PET-OMAD-S (machine-learned potential) predicts that AsCHfMo (P3m1, no. 156) has a V/N of 14.1 Å3/atom.
GFN1-xTB (tight binding) gives Ge2SiSn (P3m1, no. 156) (-0.8% (0001) biaxial strain) a V/N of 25.2 Å3/atom.
r2SCAN+D3(BJ) predicts that HfZrTa2Se8 (P2/m) (+1.5% biaxial strain in the (001) plane) has a V/N of 24.0 Å3/atom.
PBEsol gives Co3P4Rh3Sc (Pm, no. 6) (under uniaxial strain of -2.4% in the [010] direction) a V/N of 12.3 Å3/atom.
PBEsol predicts that Cd4HgSe5 (P3m1, no. 156) (+2.4% (0001) biaxial strain) has a V/N of 29.2 Å3/atom.
r2SCAN predicts that cubic perovskite CsCdF3 (Pm-3m) (+2% biaxial strain in the (001) plane) has a V/N of 18.6 Å3/atom.
Measurements on O2Zr (Pca21) find a volume of 11.28 Å³/atom (diffraction). PBE predicts that ferroelectric orthorhombic O2Zr (remark: doubtful) has a V/N of 11.6 Å3/atom.
SCAN predicts that Ge2O6Sn (C222, no. 21) (external pressure of 2.5 GPa) has a V/N of 17.7 Å3/atom.
PBE+U predicts that Ca2WCrO6 (P21/c) has a V/N of 11.9 Å3/atom.
SevenNet-l3i5+D3(BJ) (machine-learned potential) gives GaAlN2 (Cm) (+2% biaxial strain in the (001) plane) a V/N of 11.2 Å3/atom.
EAM (force field) gives Co3Cu4Pt (P3m1, no. 156) (+2.4% (0001) biaxial strain) a V/N of 12.1 Å3/atom.
In the lab, unstrained Cl8MnNa6 (Fm-3m) shows a volume of 23.59 Å³/atom (diffraction). PBEsol predicts that Suzuki-type Cl8MnNa6 (under uniaxial strain of +1.5% in the [110] direction) has a V/N of 23.2 Å3/atom.